First-principles data

Compound	Symmetry	System	Method	Result	experimental value
wurtzite MgSe	P63mc, hexagonal	-4.5% biaxial strain in the (10-10) plane	BLYP	E_strain 25.09 meV/atom; mean biaxial stress (tension positive) -3.176 GPa	-
Ba2Cu2Cd2S5	C2/m, monoclinic	+1% uniaxial strain along [001]	DD-RSH-CAM+SOC	calculated bandgap 2.73 eV	unstrained Ba2Cu2Cd2S5 (C2/m): band gap = 2.21 eV (UV-vis diffuse reflectance)
Ca2IrPtN2	Pmmm	-	r2SCAN	unit-cell parameter a 3.711 Å; b-axis lattice constant 3.782 Å; c 7.139 Å; mass per unit volume 8.212 g cm⁻³; mean nearest-neighbour (NN) spacing 2.109 Å	-
H2GaCl5	P1	-	DD-r²SCANH	calculated bandgap 8.11 eV	-
In3Ga2As5	R3m	+3% biaxial strain in the (0001) plane	SevenNet-l3i5 (machine-learned potential)	E_strain 13.86 meV/atom; mean biaxial stress (tension positive) 2.621 GPa	-
ScInN2	C2/m, monoclinic	-	PET-OMat-S (machine-learned potential)	volume per atom 12.3 A^3/atom	-
InAl4As4P	R3m, rhombohedral	-	PBEsol	lowest optical-branch frequency at the BZ center (negative for an imaginary mode) 39.48 1/cm	-
CaZn3S2Se2	R3m	-	evGW@r²SCAN	calculated bandgap 2.88 eV	-